Simulation summary

Task: estimate the PET-OMat-S+D3(BJ) (machine-learned potential) result for tetragonal BaO$_2$.
Answer: volume 16.9 Å³/atom
Measurements on it find a volume of 16.33 Å³/atom (diffraction).

Task: estimate the DFT-PBE result for L10 AuCu (12 GPa).
Answer: volume 13.9 Å³/atom
Measurements on AuCu (P4/mmm) at ambient pressure find a volume of 14.39 Å³/atom (diffraction).